Simulation summary

hybrid DFT (HSE06) gives As4SiS8 (space group F-43m) (at 0.5 GPa) a calculated energy band gap of 1.60 eV.

hybrid DFT (HSE06) gives RbLiCdSe$_2$ (space group I$\bar{4}$m2) (keeping the RbLiCdS$_2$ lattice) a calculated energy band gap of 2.65 eV.

DFT (r2SCAN) gives Ge$_3$In$_2$S$_6$ (space group R3m) (keeping the Ge$_3$Bi$_2$S$_6$ lattice) a calculated energy band gap of 0.00 eV.

WC gives CdSnTe$_2$ (space group R$\bar{3}$m) a calculated energy band gap of 0.00 eV.

DFT (PBEsol) predicts that BaTa$_2$As$_2$O$_{11}$ (space group R$\bar{3}$m) (biaxially strained by +1.2% in the (11$\bar{2}$0) plane) has a calculated energy band gap of 2.73 eV.

DFT-LDA predicts that GaAlPSb (space group P222$_1$) has a calculated energy band gap of 0.38 eV.

hybrid DFT (HSE06) predicts that RbBe$_4$As$_3$ (space group P4/mmm) has a calculated energy band gap of 1.09 eV.

HSEsol gives MgHf$_2$C (space group R$\bar{3}$m) a calculated energy band gap of 0.00 eV.

hybrid DFT (HSE06) predicts that Mg$_2$SnS$_3$O (space group Cm) (shear strain of +5.4% between the [001] and [010] directions) has a calculated energy band gap of 1.33 eV.

GW (G0W0@PBEsol) predicts that Al$_5$PAsSb$_3$ (space group Imm2) (pressure: 2 GPa) has a calculated energy band gap of 1.50 eV.

DD-RSH-CAM predicts that HfS$_3$ (space group P2$_1$/m) (+1% axial strain in the [100] direction) has a calculated energy band gap of 2.19 eV. Measurements on unstrained HfS3 (ZrSe3 type, P21/m) find an optical gap of 2.8 eV (optical absorption).

DFT (PBEsol) predicts that BeSiBiSb (space group Cc) has a calculated energy band gap of 0.25 eV.

HSEsol predicts that LaNiGa (space group P$\bar{6}$m2) has a calculated energy band gap of 0.00 eV.

MS-B86bl gives Ti2Nb2C3 (space group I4/mmm) (on the lattice of Ti2W2C3) a calculated energy band gap of 0.00 eV.

MS-B86bl predicts that CdCu$_2$ZnO$_4$ (space group P$\bar{4}$2m) has a calculated energy band gap of 0.39 eV.

DFT-LDA gives In$_2$BiSbSe$_4$ (space group P2/m) (biaxially strained by +0.8% in the (001) plane) a calculated energy band gap of 0.00 eV.

hybrid DFT (HSE06) gives TiSi$_2$Se$_6$ (space group P$\bar{3}$1m) a calculated energy band gap of 0.00 eV.

hybrid DFT (HSE06) gives FrCs2I3Cl6 (space group C2/m) a calculated energy band gap of 3.55 eV.

HSE12s gives Zn$_2$Si (space group Fm$\bar{3}$m) (biaxially strained by +1% in the (001) plane) a calculated energy band gap of 0.00 eV.

DFT (r2SCAN) gives Sc$_2$GaN$_3$ (space group I4/mmm) a calculated energy band gap of 0.85 eV.

hybrid DFT (HSE06) predicts that Cu3Sb (space group I4/mmm) has a calculated energy band gap of 0.00 eV.

hybrid DFT (HSE06) predicts that Rh$_2$Ni$_3$ (space group Immm) (biaxially strained by -1% in the (100) plane) has a calculated energy band gap of 0.00 eV.

DFT (r2SCAN) gives hexagonal SrAgCO3F (space group No. 187) (lattice fixed to that of KSrCO3F) a calculated energy band gap of 2.06 eV.

DFT (PBEsol) gives ZnCd$_3$O$_4$ (space group Pmmm) a calculated energy band gap of 0.00 eV. As measured, ZnCd3O4 (alloy, Fm-3m) has an optical gap of 2.8 eV.

HSE12 gives CaCu$_2$As$_2$ (space group P$\bar{3}$m1) a calculated energy band gap of 0.00 eV.

AM05 predicts that TaNb$_4$N$_5$ (space group Amm2) (keeping the TaW$_4$N$_5$ lattice) has a calculated energy band gap of 0.00 eV.

optB86b-vdW gives AgCu$_2$I$_4$ (space group P$\bar{4}$2m) a calculated energy band gap of 0.00 eV.

DFT-LDA gives BaCuBi (space group P$\bar{6}$m2) a calculated energy band gap of 0.00 eV.

DFT (PBEsol) predicts that ZrTi2InB (space group P4/mmm) has a calculated energy band gap of 0.00 eV.

B1WC gives Cs3AuO (space group Pm-3m) (remark: doubtful) a calculated energy band gap of 0.86 eV.

hybrid DFT (HSE06) predicts that stannite Ag$_2$ZnSnTe$_4$ has a calculated energy band gap of 0.40 eV.

DFT (PBEsol) predicts that Mg$_2$ZnCdPt$_2$O$_8$ (space group Imm2) has a calculated energy band gap of 0.94 eV.